Crystal & Symmetry & Case & Theory & Remark & Result & observed \\
\hline
CuSn4 & Ccce & +3% biaxial strain in the (010) plane, other dimensions held & PBEsol & doubtful: the k-mesh, or the interpolation on it, may be too coarse & average in-plane stress (tensile positive) 3.672 GPa & - \\
A-type Y$_{2}$O$_{3}$ & No. 164 & at 2.5 GPa & GW (G₀W₀@PBE) & - & computed band gap 5.81 eV & Y2O3 (cubic, Ia-3) at ambient pressure: band gap 5.6 eV \\
potassium zinc zirconium oxide K$_{2}$ZnZrO$_{4}$ & No. 216 & - & PBE & - & average electron effective mass 0.51 m_e & - \\
Ti$_{4}$GeC$_{3}$ & No. 215 & - & PBE & - & unit cell dimension a 4.980 Å; calculated density 4.036 g/cm^3; average nearest-neighbor distance 2.123 Å & - \\
ZrSiTe & No. 129 & - & PET-MAD-S 1.6 (machine-learned potential) & doubtful: it relaxed to a cell whose proportions differ from the given one's by over 8% & bulk modulus B 33 GPa & bulk modulus 40.9 GPa (single crystal, high-pressure single-crystal X-ray diffraction) \\
tantalum titanium nitride TaTiN$_{2}$ & No. 44 & - & PW91 & - & E$_{form}$ -1.54 eV atom⁻¹ & - \\
Zr$_{2}$S$_{3}$Se & No. 156 & - & PBE+D3(BJ) & - & unit cell dimension a 3.654 Å; c-axis length 11.57 Å; calculated density 4.439 g/cm^3; average nearest-neighbor distance 2.574 Å & - \\
tantalum titanium sulfide TaTi$_{3}$S$_{8}$ & No. 164 & - & GFN1-xTB (tight binding) & doubtful: it relaxed to a cell whose proportions differ from the given one's by over 8% & average DOS within approximately ±0.4 eV of the Fermi level 0.643 states/eV per atom; isotropic shear modulus μ (Hill approximation) 19.76 GPa; Young's modulus (Voigt–Reuss–Hill average) 52.46 GPa; elastic stiffness c11 115.9 GPa; elastic stiffness c12 28.77 GPa; elastic stiffness c13 22.50 GPa & - \\
clinopyroxene MgGeO$_{3}$ & No. 15 & at 1.5 GPa & PET-MAD-S 1.6+D3(BJ) (machine-learned potential) & - & volume per atom 10.6 Å³/atom & MgGeO3 (C2/c) at ambient pressure: volume 10.88 Å³/atom (293 K, diffraction) \\
SiGe & No. 186 & -4.5% biaxial strain in the (0001) plane & PBEsol & - & unit cell dimension a 3.744 Å; c-axis length 13.13 Å; calculated density 4.197 g/cm^3; average nearest-neighbor distance 2.338 Å; shortest Si–neighbor distance in the first coordination shell 2.312 Å; longest center-to-vertex distance in the Si coordination polyhedron 2.399 Å & - \\
tin titanium sulfide SnTiS$_{4}$ & No. 115 & - & PBEsol & - & E$_{form}$ -0.64 eV atom⁻¹ & - \\
indium aluminum oxide InAlO$_{3}$ & No. 160 & - & SevenNet-l3i5+D3(BJ) (machine-learned potential) & - & volume per atom 11.1 Å³/atom & - \\
tin lead oxide SnPbO$_{2}$ & No. 36 & - & rev-vdW-DF2 & - & directionally averaged hole effective mass (harmonic mean) 1.395 m_e & - \\
Al$_{3}$PAs$_{2}$ & No. 119 & - & PBE+D3(BJ) & - & volume per atom 22.0 Å³/atom & - \\
Cu-Mn-Sn compound Cu$_{2}$MnSn & No. 63 & - & r²SCAN & - & magnetic moment per atom 0.99 Bohr magnetons per atom & Cu2MnSn (L2_1, Fm-3m): saturation moment per atom 1.03 μB \\
HfSiC$_{2}$ & No. 160 & +1.5% uniaxial strain along [1-100] & PBE & - & volume per atom 13.4 Å³/atom & - \\